{"formula": "Be2SnPbPAs3", "sg": "P1, No. 1", "xc": "N12-SX", "calculated band gap [eV]": 0.6}
{"formula": "Zr2AlN", "sg": "R-3m, No. 166", "case": "(11-20) surface plane, 8.0 Å film", "xc": "PBEsol", "calculated band gap [eV]": 0.0}
{"formula": "B2 LaAg", "case": "(1 1 0) surface plane, 13.3 Å film", "xc": "PBEsol", "calculated band gap [eV]": 0.0, "expt.": "bulk LaAg (Pm-3m): band gap 0 eV (a metal, no gap)"}
{"formula": "Ti2MnIn", "sg": "P4/mmm, No. 123", "case": "(1 1 0) surface plane, 4.3 Å film", "xc": "HISS", "calculated band gap [eV]": 0.0}
{"formula": "CsIBr2", "sg": "R-3m", "xc": "HSE06", "calculated band gap [eV]": 3.0}
{"formula": "gallium orthotantalate", "sg": "C2/m, No. 12", "case": "(1 0 0) surface plane, 12.0 Å film", "xc": "HSE03", "calculated band gap [eV]": 3.0, "expt.": "bulk GaTaO4 (P2/c): band gap 4.61 eV (powder, diffuse reflectance)"}
{"formula": "Y2ZnGe", "sg": "C2/m, No. 12", "xc": "WC", "calculated band gap [eV]": 0.0}
{"formula": "NiAsO4", "sg": "I41md", "case": "(100) surface, 9.3 Å film", "xc": "PBEsol", "calculated band gap [eV]": 0.0}
{"formula": "V2SnO6", "sg": "P-31m, No. 162", "case": "(11-20) surface plane, 7.3 Å film", "xc": "HSE06", "calculated band gap [eV]": 2.0}
{"formula": "Y4ZnAl3", "sg": "P4/mmm", "case": "(110) surface, 12.4 Å film", "xc": "PBEsol", "calculated band gap [eV]": 0.0}
{"formula": "BeHg3Te4", "sg": "P-43m", "xc": "HSE12s", "calculated band gap [eV]": 1.0}
{"formula": "Hf2ZnN", "case": "(11-20) film, about 10 Å thick (on the ordered crystal's own axes), with Mn for the outermost Zn", "xc": "HSE03", "calculated band gap [eV]": 0.0}
{"formula": "KMnF3", "sg": "P21/m", "case": "(001) surface, 8.8 Å film", "xc": "HSE06", "remark": "not the ground state", "calculated band gap [eV]": 3.7}
{"formula": "Ba2C2Cl", "sg": "C2/c, No. 15", "xc": "TM", "calculated band gap [eV]": 0.0}
{"formula": "LiCaCoH6", "sg": "F-43m", "case": "(110) surface, 7.1 Å film", "xc": "LAK", "calculated band gap [eV]": 2.8}
{"formula": "GaAl2B2As5", "sg": "R3m, No. 160", "case": "(11-20) surface plane, 5.6 Å film", "xc": "PBEsol", "calculated band gap [eV]": 0.0}
{"formula": "BaIn", "sg": "Cmcm, No. 63", "case": "(0 1 0) surface plane, 12.4 Å film", "xc": "r2SCAN", "calculated band gap [eV]": 0.0}
{"formula": "CrRh2", "sg": "Cmcm, No. 63", "xc": "HSE12s", "calculated band gap [eV]": 0.0}
{"formula": "GdPdTl", "sg": "P-62m", "case": "(10-10) surface, 20.0 Å film", "xc": "HSE06", "calculated band gap [eV]": 0.0}
{"formula": "Bi2SSeI2", "sg": "Pm, No. 6", "case": "sheet, 2 layers", "xc": "HSE06+D3", "calculated band gap [eV]": 2.1}
{"formula": "Ir8Rh", "sg": "I4/mmm, No. 139", "case": "(1 0 0) surface plane, 16.2 Å film", "xc": "MS-B86bl", "calculated band gap [eV]": 0.0}
{"formula": "Pt2Sn", "sg": "I4/mmm, No. 139", "xc": "HSE06", "calculated band gap [eV]": 0.0}
{"formula": "BaCaSr2Cd4", "sg": "Pm, No. 6", "xc": "HSE06", "calculated band gap [eV]": 0.0}
{"formula": "BaPt4Al4", "case": "(101) film, about 8 Å thick (on the ordered crystal's own axes)", "xc": "HISS+SOC", "calculated band gap [eV]": 0.0}